PBE run on Fe3Mn2Ni3Pt4 (Amm2), +1.5% uniaxial strain along [001] finished: volume = 13.4 Å³/atom
PBEsol run on N3Ti2Zr (P-3m1), P3m1 order with 33% unlike pairs finished: volume = 10.1 Å³/atom
PBE run on PbSeTeZn (R3m) finished: volume = 33.8 Å³/atom
PET-OMAD-S (machine-learned potential) run on PtS8Sn3 (R-3m) finished: volume = 22.4 Å³/atom
PBEsol run on ordered Mg0.375Zn0.625S0.5Se0.5 (Pm), +0.75% uniaxial strain along [010] finished: volume = 22.1 Å³/atom
PBE run on MnPbPr (Pnma) finished: volume = 25.7 Å³/atom
MACE-MPA-0 (machine-learned potential) run on O6Pb2TaTi (P4/mmm) finished: volume = 13.3 Å³/atom
SevenNet-l3i5+D3(BJ) (machine-learned potential) run on In2Ga6Te3Se5 (P3m1), at 1 GPa finished: volume = 27.2 Å³/atom
SevenNet-l3i5 (machine-learned potential) run on ScGe2TaO6 (P4/mmm) finished: volume = 13.0 Å³/atom
PET-OMAD-S (machine-learned potential) run on ordered AgGa0.5Al1.5 (Pmmm), at 3 GPa (remark: doubtful: it relaxed to a cell whose proportions differ from the given one's by over 8%) finished: volume = 18.2 Å³/atom
PBE run on ordered RuGe0.25Si0.75 (R3) finished: volume = 13.6 Å³/atom
BLYP run on bcc Fe finished: volume = 11.9 Å³/atom [lab value: volume = 11.77 Å³/atom (300 K, diffraction)]
SevenNet-0 (machine-learned potential) run on AsIn2N (P-4m2) finished: volume = 22.4 Å³/atom
PBEsol run on MoN3Ti2 (Immm) finished: volume = 9.5 Å³/atom
PBE run on Si2TaW (R-3m) finished: volume = 16.5 Å³/atom
rev-vdW-DF2 run on Pt2SnZn (F-43m), at 4 GPa finished: volume = 16.8 Å³/atom
SevenNet-0 (machine-learned potential) run on AsBeLi (P4/nmm), +0.75% biaxial strain in the (110) plane finished: volume = 14.6 Å³/atom [lab value: unstrained AsBeLi (P4/nmm): volume = 14.57 Å³/atom (diffraction)]
PBEsol run on LuRhCo (Imma), +3% biaxial strain in the (001) plane finished: volume = 15.7 Å³/atom
PBE run on In4ClBr3 (Cmmm) finished: volume = 31.0 Å³/atom
r2SCAN run on C2SiZr (P63mc), -1.5% uniaxial strain along [0001] finished: volume = 13.2 Å³/atom
CHGNet 0.3.0 (machine-learned potential) run on N6Nb4TaV (P-6), -1% uniaxial strain along [1-100] finished: volume = 11.3 Å³/atom
rev-vdW-DF2 run on ordered MoS1.5Te0.5 (P-6m2), P3m1 order with 12% unlike pairs finished: volume = 19.5 Å³/atom
LDA run on Co6Ge6Zr (P6/mmm), +3% biaxial strain in the (0001) plane finished: volume = 13.1 Å³/atom [lab value: unstrained Co6Ge6Zr (P6/mmm): volume = 13.32 Å³/atom (diffraction)]
PET-OMat-S (machine-learned potential) run on Co3FeGeSi3 (R3) finished: volume = 11.3 Å³/atom